DFT results

Compound	Space group	Case	Theory	Volume per atom [Å3/atom]	measured
As$_{2}$In$_{7}$N$_{2}$P$_{3}$	Cm, #8	-	GFN1-xTB (tight binding)	23.5	-
SSeW	P$\bar{3}$m1, #164	uniaxial strain ε = +2.4% along [1$\bar{1}$00]	PBE+D3(BJ)	18.9	-
BaEuSi$_{4}$	P$\bar{3}$m1, #164	-	PBE+D4+U	23.0	-
BaClF	P4/nmm, #129	-	AM05	23.4	volume = 23.56 Å³/atom (diffraction)
Co$_{3}$Fe$_{3}$Ni$_{5}$Pt	Pm, #6	uniaxial strain ε = +2.4% along [001]	EAM (force field)	11.3	-
In3Ga2AlN6	Cm	at 8 GPa	PBE	13.0	-
Al$_{2}$CoRu	Fm$\bar{3}$m, #225	-	PET-OMat-S (machine-learned potential)	12.6	-
Au$_{2}$Ca$_{3}$Hg$_{2}$Sr$_{3}$	Amm2, #38	(001) biaxial strain, ε = +1%	PBEsol	30.6	-